Calculated properties

In experiments on LiGeTaO5 (C2/c), the volume is 12.59 Å³/atom (diffraction). Within r2SCAN, LiGeTaO₅ (Cc) is found to have an average volume per atom of 12.5 A^3/atom.